Simulation summary

DFT-PBE run on EuGe2-type CaSi2 [P-3m1] finished: formation enthalpy = -0.37 eV/atom [measured: CaSi2 (C12, R-3m): formation enthalpy -151 kJ/mol (298 K)]
vdW-DF-C09 run on cuprite-type Ag₂O [Pn-3m] (remark: doubtful: it includes the strain energy of another functional's geometry) finished: formation enthalpy = -0.06 eV/atom [measured: formation enthalpy -31 kJ/mol (298 K, Kubaschewski thermochemical tables)]
SevenNet-0 (machine-learned potential) run on Hf₂TaNb₂N₅ [Imm2] finished: formation enthalpy = -1.30 eV/atom
DFT-PBE run on TiNbSi₄ [F222] (remark: doubtful: it includes the strain energy of another functional's geometry) finished: formation enthalpy = -0.55 eV/atom
DFT-PBE run on WO₃ [P4/nmm] finished: formation enthalpy = -2.16 eV/atom [measured: WO3 (monoclinic, P21/c): formation enthalpy -842.7 kJ/mol (298 K)]
DFT-PBE run on In3Ga3AsSb5 [Cm] finished: formation enthalpy = -0.14 eV/atom
PET-MAD-S 1.6+D3(BJ) (machine-learned potential) run on InS [P-6m2], sheet, 1 layer finished: formation enthalpy = -0.70 eV/atom
DFT-PBE run on SnPtS2Se2 [C2/m] (remark: doubtful: it includes the strain energy of another functional's geometry) finished: formation enthalpy = -0.37 eV/atom
PET-OMat-S (machine-learned potential) run on TiCoGe [P-62m] finished: formation enthalpy = -0.60 eV/atom
AM05 run on Ni₁₂Al₂BiSb [Fmm2] (remark: doubtful: it includes the strain energy of another functional's geometry) finished: formation enthalpy = -0.23 eV/atom
DFT-r2SCAN run on Na₄MgTe₂Cl₂ [I4/mmm] finished: formation enthalpy = -1.39 eV/atom
DFT-r2SCAN run on H₄MnO₂BrCl [Cm] (remark: not the ground state) finished: formation enthalpy = -1.21 eV/atom